We ran r2SCAN+rVV10 on TaMnS$_{4}$ in P2/m, monoclinic (remark: doubtful: the cell and its end members may not have kept one structure) and found that its ΔE$_{mix}$ vs. R$\bar{3}$m MnS$_{2}$ and R$\bar{3}$m TaS$_{2}$ is 7.814 meV atom⁻¹.
We ran PET-OMAD-S (machine-learned potential) on Ca$_{3}$Cu$_{2}$ in Immm, orthorhombic and found that its lowest optical-branch frequency at the BZ center (negative for an imaginary mode) is 73.84 cm^-1.
We ran optB88-vdW on ordered Sn$_{0.125}$Si$_{0.875}$C in P$\bar{4}$m2, tetragonal (remark: doubtful) and found that its harmonic average of the effective mass of holes over crystal directions is 0.866 m_e.
When LaRh$_{2}$B$_{2}$O in I4/mmm, tetragonal (+1.5% shear strain between [110] and [001]) is calculated with GGA-PBEsol, the lowest optical-branch frequency at the BZ center (negative for an imaginary mode) is 115.3 cm^-1.
When La$_{2}$Fe$_{2}$O$_{3}$S$_{2}$ in I4/mmm, tetragonal is calculated with GGA-PBEsol, the atomic volume is 15.2 Å^3/atom.
We ran r²SCAN on NiAl$_{4}$Sn in P4/mmm, tetragonal and found that its ΔH$_{f}$ is -0.18 eV atom⁻¹.
We ran GGA-PBEsol on ordered Cd$_{0.6}$Mg$_{0.4}$Se$_{0.2}$Te$_{0.8}$ in I$\bar{4}$m2, tetragonal and found that its atomic volume is 32.3 Å^3/atom.
We ran BEEF-vdW on Rb$_{2}$AuBr in P4/mmm, tetragonal (remark: doubtful) and found that its electron band mass is 0.36 m_e.
We ran SevenNet-0 (machine-learned potential) on germanium dioxide (GeO$_{2}$) in Pna2$_{1}$, orthorhombic (-1% uniaxial strain along [100]) and found that its atomic volume is 16.2 Å^3/atom. Experimentally, unstrained GeO2 (P42/mnm) has a volume of 9.20 Å³/atom (diffraction).
We ran r2SCAN+rVV10 on Co$_{4}$In$_{3}$Ge in Pmmm, orthorhombic and found that its magnetic moment per atom is 0.37 μB per atom.
We ran r²SCAN on ordered Hg$_{0.25}$Cd$_{0.75}$Se$_{0.5}$Te$_{0.5}$ in Cmm2, orthorhombic (remark: without LO-TO splitting) and found that its top zone-centre optical mode is 172 cm^-1.
When Mn2AuGe in P4/mmm is calculated with PBEsol+DMFT, the maximum dynamically screened moment of a d shell in the paramagnetic state is 3.612 μ_B and the maximum equal-time d-shell moment is 3.745 μ_B.
We ran r2SCAN+D3(BJ)-ATM+SOC on WTi3SSe7 in P3m1 (on the lattice of WMo3SSe7) and found that its density of electronic states g(E) within roughly 0.4 eV on either side of the Fermi level is 0.272 states/eV per atom.
When ordered AlP$_{0.5}$As$_{0.25}$Sb$_{0.25}$ in Pmm2, orthorhombic is calculated with r²SCAN, the atomic volume is 23.1 Å^3/atom.
We ran r²SCAN on AgPt in P4/mmm, tetragonal (3 + 3 superlattice) and found that its c-axis resistivity–mean free path product is 16.21 10⁻¹⁶ Ω m².
When RbCuZnSe2 in Cmme is calculated with r²SCAN (remark: doubtful), the harmonic average of the effective mass of holes over crystal directions is 1.280 m_e.
When LaAs2O4Br in P4/mmm is calculated with GGA-PBEsol, the ΔH$_{f}$ is -1.70 eV atom⁻¹.
We ran r²SCAN on BaHfSe$_{3}$ in P$\bar{1}$, triclinic and found that its electron band mass is 0.29 m_e.
When HfTiAg in P4/nmm, tetragonal is calculated with GGA-PBEsol, the elastic constant C$_{33}$ is 213.6 GPa, the elastic constant C$_{44}$ is 68.23 GPa, the Poisson's ratio (Voigt–Reuss–Hill average) is 0.313, the aggregate compressional wave velocity V$_{P}$ is 4.405 km s⁻¹, the polycrystalline shear wave velocity is 2.299 km s⁻¹ and the Debye temperature Θ$_{D}$ from the average sound velocity is 291.4 K.
When VB$_{2}$F$_{8}$ in C2/m, monoclinic is calculated with HSE06+D3(BJ), the calculated VBM–CBM gap is 5.14 eV.
When YNiSi in P4/nmm is calculated with PET-OMat-S (machine-learned potential), the lowest optical-branch frequency at the BZ center (negative for an imaginary mode) is 120.9 cm^-1.
When ScZrSn in I4mm, tetragonal is calculated with PET-OMat-S (machine-learned potential), the atomic volume is 22.7 Å^3/atom.
We ran HSE on NiY$_{2}$SiO$_{6}$ in R$\bar{3}$, rhombohedral and found that its cell length a is 5.328 Å, its c is 12.50 Å, its volumetric mass density is 5.845 g/cm³, its mean nearest-neighbour distance is 1.896 Å and its mean nearest-neighbour (NN) distance of yttrium for a coordination number of 3 is 2.223 Å.
When ScNiCu in Imma, orthorhombic is calculated with PET-OMat-S (machine-learned potential), the ΔH$_{f}$ is -0.36 eV atom⁻¹.
We ran PET-MAD-S 1.6 (machine-learned potential) on KAgH$_{2}$F$_{4}$ in I422, tetragonal (remark: without LO-TO splitting) and found that its top zone-centre optical mode is 1434 cm^-1.
We ran r2SCAN+rVV10 on Cd$_{2}$BiSbO$_{6}$ in R$\bar{3}$, rhombohedral and found that its atomic volume is 13.6 Å^3/atom.
When IrBiS in P213 is calculated with HSE, the calculated VBM–CBM gap is 1.39 eV.
When ordered Mg$_{0.5}$Cd$_{0.5}$PbP$_{2}$ in I$\bar{4}$, tetragonal is calculated with DFT-LDA, the ΔH$_{f}$ is 0.00 eV atom⁻¹.
When CaIr$_{2}$O$_{6}$ in P$\bar{3}$1m, trigonal is calculated with GGA-PBEsol, the atomic volume is 12.7 Å^3/atom.
When Sr$_{3}$LaFe$_{4}$C$_{4}$ in I4mm, tetragonal is calculated with HSE, the calculated VBM–CBM gap is 0.00 eV.
When ordered Cd$_{0.2}$Zn$_{0.8}$Se$_{0.4}$Te$_{0.6}$ in R3m, rhombohedral (on the lattice of CdZn4S2Te3) is calculated with SevenNet-l3i5 (machine-learned potential) (remark: without LO-TO splitting), the top zone-centre optical mode is 213 cm^-1.
We ran DFT-LDA on CdSnZn$_{2}$Te$_{4}$ in I$\bar{4}$, tetragonal (+0.75% uniaxial strain along [001]) and found that its calculated E$_{g}$^dir is 1.141 eV.